Computed values

According to MACE-MPA-0 (machine-learned potential), GeHfO4 (#13) has a volume per atom of 12 Å3/atom. Experimentally, GeHfO4 (I41/a) has a volume of 10.34 Å³/atom (diffraction).
At the PBEsol level, AgC4Li3Mg2O12 (#1) shows a volume per atom of 10 Å3/atom.
According to Tersoff (force field), alpha-quartz O2Si (#154) has a volume per atom of 14 Å3/atom. Experimentally, O2Si (P3221) has a volume of 12.56 Å³/atom (diffraction).
According to MACE-MPA-0+D3(BJ) (machine-learned potential), Ba3O9Ti2Zr (#164) has a volume per atom of 14 Å3/atom.
At the MACE-MPA-0+D3(BJ) (machine-learned potential) level, BiSbTe3 (#160) shows a volume per atom of 33 Å3/atom.
At the PBE+D3(BJ) level, BrINbO (#5) shows a volume per atom of 25 Å3/atom.
According to PBE+D3, BrH4N phase IV has a volume per atom of 10 Å3/atom. In experiments on BrH4N (P-43m), the volume is 10.67 Å³/atom (diffraction).
According to SevenNet-0 (machine-learned potential), As2Ga3In3PSb3 (#6) has a volume per atom of 29 Å3/atom.
According to AM05, HfO4Sn (#51) has a volume per atom of 20 Å3/atom.
At the PBE level, Ce2Al2GeSi (Imm2) shows a volume per atom of 22 Å3/atom.
According to PET-OMAD-S (machine-learned potential), GeSi10Sn (#8) has a volume per atom of 21 Å3/atom.
According to MACE-MPA-0 (machine-learned potential), B2CNi2Y (#139) has a volume per atom of 11 Å3/atom.
At the AM05 level, rock-salt MgS (Fm-3m) shows a volume per atom of 18 Å3/atom. Experiment gives it a volume of 17.61 Å³/atom (diffraction).
At the SevenNet-l3i5 (machine-learned potential) level, NbSi3C4 (P3m1) shows a volume per atom of 11 Å3/atom.
At the PBEsol level, GaLiO2 (#123) shows a volume per atom of 8 Å3/atom. When GaLiO2 (Pna21) is measured, the volume is 10.75 Å³/atom (diffraction).
According to PET-OMat-S (machine-learned potential), KLi2PS4 (#121) has a volume per atom of 22 Å3/atom.
At the SevenNet-0 (machine-learned potential) level, CHfNZr (#11) shows a volume per atom of 12 Å3/atom.
At the PBEsol level, Mg3SSe2 (P3m1) shows a volume per atom of 25 Å3/atom.
At the PBE level, TiTa2NbC4 (R3m) shows a volume per atom of 11 Å3/atom.
At the PET-OMat-S (machine-learned potential) level, orthorhombic GePt shows a volume per atom of 17 Å3/atom. Measurements on it find a volume of 16.08 Å³/atom (diffraction).
At the GFN1-xTB (tight binding) level, AlAs shows a volume per atom of 22 Å3/atom. Experimentally, it has a volume of 22.67 Å³/atom (diffraction).
At the PBE+D3(BJ) level, Pt2S6Sn (#162) shows a volume per atom of 20 Å3/atom.
At the PET-MAD-S 1.6+D3(BJ) (machine-learned potential) level, BiSb3Te6 (#6) shows a volume per atom of 33 Å3/atom.
According to PBEsol, Ca2ClN (#164) has a volume per atom of 19 Å3/atom.
According to SevenNet-l3i5 (machine-learned potential), Ge6HfNi7Zr3 (#166) has a volume per atom of 14 Å3/atom.
According to PET-MAD-S 1.6+D3(BJ) (machine-learned potential), InN3ScY (#107) has a volume per atom of 13 Å3/atom.
According to PBEsol, diamond cubic Si (Fd-3m) has a volume per atom of 20 Å3/atom. Measurements on Si (Fd-3m) find a volume of 20.02 Å³/atom (298 K, diffraction).
At the EAM (force field) level, AgW3 (#65) shows a volume per atom of 17 Å3/atom.
According to PBE, C5Ta2Zr3 (#166) has a volume per atom of 12 Å3/atom.
According to PBEsol, Pb4SnSeTe4 (R3m) has a volume per atom of 32 Å3/atom.
According to LDA, As3K4Mg4Sb (#107) has a volume per atom of 26 Å3/atom.
At the PBE level, Au4GePb (#119) shows a volume per atom of 21 Å3/atom.